Formula  Symmetry  Case  experiment  Theory  Calculated band gap [eV]
tetragonal O2Zr  P4_2/nmc  uniaxially strained by +2% along [110]  unstrained O2Zr (tetragonal, P42/nmc): band gap = 5.8 eV  GW (G0W0 from LDA)  5.54
delafossite CuInO2  R-3m  P = 1.5 GPa  -  PBEsol  0.44
cubic TeZn  F-43m  -  band gap = 2.39 eV (2 K)  HSE06+D3(BJ)  2.25
pyrite-type SiP2  Pa-3  -  SiP2 (phase not stated): band gap = 2.0 eV  LDA  0.00
moissanite-6H (CSi)  -  P63mc (form 2) before relaxation  band gap = 2.86 eV (α (mainly 6H), 298 K)  GW (G0W0 from PBE)  2.87
tetragonal Be2N2Sr  I4/mcm  -  -  HSE06@PBE  3.30
zinc-blende AlAs  F-43m  uniaxially strained by +1.5% along [110]  unstrained AlAs (F-43m): band gap = 2.23 eV  GW (G0W0 from PBE)  1.96
rhombohedral LaO2Rb  R-3m  P = 5 GPa  -  mBJ  4.91
tetragonal ordered Cd0.5Zn0.5S  P-4m2  +2.4% equibiaxial strain in (001), other strain components zero  -  HSE06@PBE  2.38
alpha-CoNaO2  -  P = 10 GPa  -  LDA  0.86
2H-SeZn  -  -  band gap = 2.8 eV (wurtzite, 0 K, direct)  HSE06@PBE  2.43
CaMg2As2  P-3m1  +1.5% biaxial strain in the (0001) plane, other dimensions held  -  LDA  1.11
Ti4CN2  I4/mmm  on the lattice of Hf4CN2  -  r2SCAN  0.00
rutile-type H2Mg  -  P = 5 GPa  -  PW91  3.81
rutile GeO2  P42/mnm  at 3 GPa  GeO2 (rutile, P42/mnm) at ambient pressure: band gap = 4.68 eV (10 K, optical absorption)  GW (G0W0 from PBE)  3.82
rock-salt MgSe  -  -  MgSe (zinc blende, F-43m): band gap = 4.05 eV (300 K)  PBEsol+D3(BJ)  1.92